How well do first-principles methods describe CeCoGeH (P4/nmm)?

Lattice constant c. Calculations give 7.426 Å with DFT-r2SCAN. In the lab it is 7.735 Å (diffraction).

Volume. Calculations give 14.71 Å³/atom with MACE-MPA-0 (machine-learned potential), 14.64 Å³/atom with SOGGA11, 14.74 Å³/atom with PET-OMat-S (machine-learned potential), 14.63 Å³/atom with DFT-r2SCAN, 14.13 Å³/atom with DFT-PBEsol and 13.85 Å³/atom with DFT (LDA). Experiment gives 15.78 Å³/atom (diffraction).

Lattice constant a. Calculations give 3.97 Å with DFT-r2SCAN. In the lab it is 4.04 Å.